Simulation summary

rutile germanium dioxide (P42/mnm), +1.6% biaxial strain in the (001) plane
functional: PBE
remark: without LO-TO splitting
highest-frequency Γ mode without LO–TO splitting: 761 1/cm
observed: unstrained GeO2 (rutile-type, P42/mnm): highest zone-centre phonon = 873 cm⁻¹ (300 K, micro-Raman spectroscopy)

tetragonal ThNi2Ge2 (I4/mmm), +0.75% biaxial strain in the (001) plane
functional: r2SCAN
remark: without LO-TO splitting
highest-frequency Γ mode without LO–TO splitting: 244 1/cm

trigonal SbBAs2 (P-3m1)
functional: r²SCAN+rVV10
remark: without LO-TO splitting
highest-frequency Γ mode without LO–TO splitting: 764 1/cm

monoclinic Nb6As5P (C2)
functional: PBE
remark: without LO-TO splitting
highest-frequency Γ mode without LO–TO splitting: 346 1/cm

1T-tin diselenide (P-3m1), +2.4% biaxial strain in the (0001) plane
functional: PBE+D3(BJ)
remark: without LO-TO splitting
highest-frequency Γ mode without LO–TO splitting: 228 1/cm

cubic NaBiHfTiO6 (F-43m)
functional: PBEsol
remark: without LO-TO splitting
highest-frequency Γ mode without LO–TO splitting: 887 1/cm

CuPt-ordered InGaP2 (R3m)
functional: MACE-MPA-0 (machine-learned potential)
remark: without LO-TO splitting
highest-frequency Γ mode without LO–TO splitting: 341 1/cm
observed: InGaP2 (alloy, F-43m): highest zone-centre phonon = 372 cm⁻¹ (infrared transmission)

cubic Sc3InN4 (Pm-3m), at 20 GPa
functional: r2SCAN
remark: without LO-TO splitting
highest-frequency Γ mode without LO–TO splitting: 611 1/cm

PdCo5Al6 (C2/m)
functional: MACE-MPA-0 (machine-learned potential)
remark: without LO-TO splitting
highest-frequency Γ mode without LO–TO splitting: 367 1/cm

BaLiAgGeSe4 (I-4), +2% uniaxial strain along [001]
functional: PBEsol
remark: without LO-TO splitting
highest-frequency Γ mode without LO–TO splitting: 323 1/cm

rhombohedral BiAlO3 (R3c)
functional: PET-OMat-S (machine-learned potential)
remark: without LO-TO splitting
highest-frequency Γ mode without LO–TO splitting: 697 1/cm

rock-salt indium antimonide (Fm-3m)
functional: PBEsol
remark: without LO-TO splitting
highest-frequency Γ mode without LO–TO splitting: 109 1/cm
observed: InSb (zinc blende, F-43m): highest zone-centre phonon = 180 cm⁻¹ (Raman spectroscopy)

zinc-blende GaAs (F-43m), -3% biaxial strain in the (001) plane
functional: PBEsol
remark: without LO-TO splitting
highest-frequency Γ mode without LO–TO splitting: 275 1/cm
observed: unstrained GaAs (F-43m): highest zone-centre phonon = 267.5 cm⁻¹ (zone-centre TO phonon)

trigonal Mg3CdZn2Se6 (P3m1)
functional: PBEsol
remark: without LO-TO splitting
highest-frequency Γ mode without LO–TO splitting: 324 1/cm

Pd6MoSi6 (P6/mmm)
functional: PET-OMat-S (machine-learned potential)
remark: without LO-TO splitting
highest-frequency Γ mode without LO–TO splitting: 446 1/cm

hexagonal Cs5NaSe3 (P-62m), on the lattice of Rb5NaSe3
functional: PBEsol
remark: without LO-TO splitting
highest-frequency Γ mode without LO–TO splitting: 252 1/cm